DFT results

compound & space group & case & theory & remark & maximum zone-center phonon frequency (no LO-TO splitting) [cm-1] & experiment \\
\hline
RbSrSbCl$_6$ & P312 & on the lattice of RbCaSbCl6 & r2SCAN meta-GGA & without LO-TO splitting & 249 & - \\
NbRu$_2$ & Immm & - & GGA-PBEsol & without LO-TO splitting & 203 & - \\
Ga2Al4PNAs4 & Cm & - & GFN1-xTB (tight binding) & without LO-TO splitting & 453 & - \\
fluorite-type PtSn2 & Fm-3m & +2.4% biaxial strain in the (110) plane & GGA-PBEsol & without LO-TO splitting & 144 & - \\
AlBN2 & R3m & at 5 GPa & r2SCAN meta-GGA & without LO-TO splitting & 1183 & - \\
Cu$_5$Ge & R32 & +1.6% biaxial strain in the (0001) plane & r2SCAN meta-GGA & without LO-TO splitting & 245 & - \\
Ag$_2$HgSiSe$_4$ & I$\bar{4}$2m & +2.25% shear strain between [110] and [001] & PET-MAD-S 1.6 (machine-learned potential) & without LO-TO splitting & 397 & - \\
β-divanadium pentoxide & P2$_1$/m & - & r2SCAN+D3(BJ) & without LO-TO splitting & 1103 & highest zone-centre phonon = 1017 cm⁻¹ (powder, Raman spectroscopy) \\
Cs$_2$AuAs & Cmcm & +1.5% biaxial strain in the (001) plane, other dimensions held & r2SCAN meta-GGA & without LO-TO splitting & 196 & - \\
Pt$_5$Au & P4/mmm & at 5 GPa & HSE06 hybrid DFT & without LO-TO splitting & 202 & - \\
TiMoNi & I4mm & - & SevenNet-0 (machine-learned potential) & without LO-TO splitting & 195 & - \\
alpha-stannous sulfide & Pnma & -3% biaxial strain in the (001) plane & HSE06 hybrid DFT & without LO-TO splitting & 303 & - \\
TiNb$_2$C$_2$ & Immm & - & PET-MAD-S 1.6 (machine-learned potential) & without LO-TO splitting & 629 & - \\
MgHfAgZn & F$\bar{4}$3m & - & BEEF-vdW & without LO-TO splitting & 235 & - \\
InGeSb & P6$_3$mc & - & r2SCAN meta-GGA & without LO-TO splitting & 173 & - \\
Sr$_2$WCO$_6$ & P$\bar{1}$ & - & HISS & without LO-TO splitting & 863 & - \\